Simulation summary

Mn2PCl in Cm, (001) in-plane biaxial strain of +1.2% / HSE06 / largest atomic spin magnetic moment 3.845 μ_B
NaTl-type LiZn in Fd-3m / PBEsol / atomic volume 13.9 Å3/atom; vs measured: volume 15.14 Å³/atom (diffraction)
BaSr2O3 in P-3m1 / RPBE / calculated smallest direct gap 2.859 eV
Ba3HfZr2O9 in Cmmm / r2SCAN / calculated smallest direct gap 4.051 eV
GaB2N3 in Cmcm / TPSS / direction-averaged hole mass m_h (harmonic mean) 0.802 m₀
MgZn2O3 in P63mc / PBEsol / total energy with respect to the P3m1 configuration with 33% unlike-atom pairs 0.286 meV atom⁻¹
SnP3 (tin triphosphide) in R-3m, ε_[0001] = +3%, uniaxial / PET-OMat-S (machine-learned potential) / atomic volume 21.8 Å3/atom; vs measured: unstrained SnP3 (R-3m): volume 20.65 Å³/atom (diffraction)
GeSiN2O in Cc, ε_[010] = -1%, uniaxial / PBEsol / atomic volume 12.8 Å3/atom
SnMgO2, sheet / LDA (remark: doubtful: it relaxed to a cell whose proportions differ from the given one's by over 8%) / ionization potential 5.17 eV
InPO4 (indium phosphate) in I41/amd / MACE-MPA-0+D3(BJ) (machine-learned potential) / bulk modulus K 160 GPa; vs measured: InPO4 (Cmcm): bulk modulus 97 GPa (powder, synchrotron XRD in a diamond anvil cell)
ordered Ta0.5Nb0.5VO5 in P4, ε_[001] = +2.4%, uniaxial / PBEsol / average transverse strain -0.454 %
Hf2ZrTiO8 in P2, +0.8% uniaxial strain along [001] / HSE06 / calculated band gap E_g 4.52 eV
InAl2P2As in Imm2, constrained to the GaAl2P2As lattice / PBEsol (remark: doubtful) / direction-averaged hole mass m_h (harmonic mean) 0.514 m₀
Na2CdSnSe4 in C2/m / PET-OMAD-S (machine-learned potential) / atomic volume 23.8 Å3/atom
RhSb3 in Im-3, +2.4% biaxial strain in the (001) plane, other dimensions held / PBE / calculated band gap E_g 0.00 eV
TiGe in F-43m / PBE / atomic volume 24.9 Å3/atom
TaW7 in P2/m, ε_[001] = -0.75%, uniaxial / PBEsol / D(E) averaged from about 0.2 eV below to about 0.2 eV above E_F 0.400 states/eV per atom / energy relative to the unstrained structure 1.373 meV atom⁻¹ / uniaxial stress (tension positive) -3.060 GPa
rocksalt lanthanum monosulfide in Fm-3m / PBEsol / D(E) averaged from about 0.2 eV below to about 0.2 eV above E_F 0.541 states/eV per atom / mean carrier speed at the Fermi energy 7.306 10⁵ m/s
ordered PbZr0.5Hf0.5O3 in Pmm2, ε_[001] = +1.6%, uniaxial / PBE / unit-cell edge length a 4.137 angstrom / b 8.278 angstrom / cell length c 4.333 angstrom / density 8.729 g cm⁻³ / mean nearest-neighbour distance 2.144 angstrom / minimum distance from O to its nearest neighbors 1.979 angstrom
YHf2Zr in P-6m2, under 1 GPa pressure / vdW-DF-C09 / atomic volume 23.3 Å3/atom
Hf2TaTiO8 in P-4m2 / PBE (remark: doubtful) / D(E) averaged from about 0.4 eV below to about 0.4 eV above E_F 0.303 states/eV per atom / spin polarization P close to the Fermi level 52.36 %
CdMnS2 in Cm / LDA (remark: doubtful) / direction-averaged hole mass m_h (harmonic mean) 1.147 m₀
Zr2HfO6 in I4/mmm, under 4.5 GPa pressure / r2SCAN / volumetric strain -1.630 %
BN, sheet, +0.8% biaxial strain in its plane / PBEsol / electron affinity (EA) 1.34 eV